formula & symmetry & case & functional & remark & result & experimental value \\
\hline
Fe5Co24 & I-43m & - & Meep, on r2SCAN & - & contrast of the mask's dense lines 95.0 %; mask's difference in best focus between two pitches 12.3 nm & - \\
monoclinic Sr3Si2As4 & C2/c & - & r2SCAN & - & lattice thermal conductivity in its best direction at 300 K by the Boltzmann equation in r2SCAN 3.83 W/(m K) & - \\
cubic potassium thallium molybdenum fluoride (KTl2MoF6) & Fm-3m & - & HSE06 with independent particles, at long wavelengths & - & long-wave birefringence by independent particles on HSE06's bands 0.000; long-wave refractive index by independent particles on HSE06's bands 1.67 & - \\
hexagonal lithium peroxide & P6_3/mmc & - & DD-RSH-CAM & - & computed band gap 7.33 eV & optical gap 3.0 eV (powder, 295 K, UV/Vis diffuse reflectance) \\
orthorhombic copper nickel oxide (Cu2NiO3) & Pmmn & (001) surface & r2SCAN+U & - & ionization energy 4.28 eV & - \\
triclinic tantalum niobium vanadium telluride (TaNb2VTe8) & P-1 & - & r2SCAN & - & resistivity times mean free path 81.1 10⁻¹⁶ Ω m²; resistivity times mean free path, along the best axis 58.9 10⁻¹⁶ Ω m²; resistivity times mean free path, along the worst axis 119.1 10⁻¹⁶ Ω m²; spin polarisation of the current, negative for the minority spin -33 % & - \\
monoclinic aluminum tungsten oxide (AlWO4) & C2/m & - & strained cells' stresses (r2SCAN+U) & - & longitudinal modulus, as AMSET was given it 469 GPa & - \\
tetragonal silver aluminum selenide (AgAl5Se8) & P-42m & - & HSE06 & - & lattice thermal conductivity along a at 300 K by the Boltzmann equation in HSE06 3.69 W/(m K); lattice thermal conductivity along b at 300 K by the Boltzmann equation in HSE06 3.69 W/(m K); lattice thermal conductivity along c at 300 K by the Boltzmann equation in HSE06 1.19 W/(m K); free path beyond which half of the heat is carried at 300 K by the Boltzmann equation in HSE06 40.5 nm; mean lattice thermal conductivity with one isotope of each element at 300 K by the Boltzmann equation in HSE06 2.90 W/(m K); share of the heat-carrying phonons' scattering that is by four-phonon collisions at 300 K by the Boltzmann equation in HSE06 16.4 % & - \\
tetragonal AlCuSiSe4 & I-4 & temperature: 300 & Boltzmann equation in the hybrid HSE06 & - & mean lattice thermal conductivity at 300 K by the Boltzmann equation in HSE06 5.12 W/(m K); lattice thermal conductivity in its worst direction at 300 K by the Boltzmann equation in HSE06 4.60 W/(m K); ratio of the best direction's lattice thermal conductivity to the worst's at 300 K by the Boltzmann equation in HSE06 1.34; mean width of the phonons, as a share of their frequency, at 300 K by the Boltzmann equation in HSE06 1.64 % & - \\
orthorhombic NbBr2Cl2 & Immm & - & strained cells' levels (r2SCAN, without spin-orbit coupling) & - & holes' deformation potential 1.2 eV & - \\
hexagonal Zr3GeN2 & P6_3/mmc & - & r2SCAN & - & net moment 0.00 μB/atom & - \\
rhombohedral intermetallic Ta2Fe3Be & R-3m & - & r2SCAN & - & largest atomic moment 2.09 μB; magnetisation 0.00 T; size of the spin polarisation at Fermi level 0.00 %; lead of parallel spins over the best other order -27 meV per magnetic atom & - \\
monoclinic MgLaCaSbO6 & Pc & - & r2SCAN & - & energy of formation -2.87 eV/atom & - \\
BiInS2 & R-3m & temperature: 300 & Boltzmann equation in r2SCAN & - & mean width of the phonons, as a share of their frequency, in r2SCAN at 300 K 15.5 % & - \\
triclinic K2Te3O7 & P-1 & - & r2SCAN & - & shear modulus 12 GPa; Young's modulus 31 GPa & - \\
tetragonal silver beryllium tin selenide (Ag2BeSnSe4) & I-42m & - & HSE06 & - & complexity factor of the electrons in HSE06 1; electron mass in HSE06, in the lightest direction 0.12 mₑ; electron mass in HSE06, in the heaviest direction 0.25 mₑ; least vertical distance from the electrons' band to the next, near its edge, in HSE06 1.73 eV; assured complexity factor of the electrons in HSE06 1; assured density-of-states mass of the electrons in HSE06 0.14 mₑ & - \\
Mg4Rh7As6 & Im-3m & - & r2SCAN & - & volume 15.5 Å³/atom & volume 15.43 Å³/atom (diffraction) \\
CrSi2-type tantalum digermanide & - & - & r2SCAN, for the best-conducting or the mean polarisation & above a zero of ε1 at 0.77 eV that is too damped to count & energy of the lowest plasmon for the best-conducting or the mean polarisation 19.67 eV & - \\
monoclinic Cu2SiS3 & Cc & - & r2SCAN & - & shear modulus 39 GPa; Young's modulus 103 GPa & - \\
langasite-type STGS & - & temperature: 300 & HSE06 & - & lattice thermal conductivity in its best direction at 300 K by the Boltzmann equation in HSE06 2.01 W/(m K); mean lattice thermal conductivity with one isotope of each element at 300 K by the Boltzmann equation in HSE06 1.50 W/(m K); share of the heat-carrying phonons' scattering that is by four-phonon collisions at 300 K by the Boltzmann equation in HSE06 20.3 %; free path beyond which half of the heat is carried at 300 K by the Boltzmann equation in HSE06 7.7 nm; lattice thermal conductivity along a at 300 K by the Boltzmann equation in HSE06 1.23 W/(m K); lattice thermal conductivity along b at 300 K by the Boltzmann equation in HSE06 1.23 W/(m K) & - \\
monoclinic yttrium gallium oxide (Y4Ga2O9) & P2_1/c & (20-1) surface & r2SCAN & - & ionization energy 5.52 eV & - \\
tetragonal gallium aluminum phosphide (Ga3AlP4) & I-42m & - & r2SCAN+rVV10 & - & net moment 0.00 μB/atom & - \\
Mg2GeO4 & Pnma & - & r2SCAN+U & - & share of the heat-carrying phonons' scattering that is by four-phonon collisions at 300 K by the Boltzmann equation in r2SCAN+U 6.3 % & - \\
Ni3Fe2(SeO3)6·2H2O & P-1 & - & r2SCAN+U & - & density 4.23 g/cm³; energy above competing phases -7 meV/atom & - \\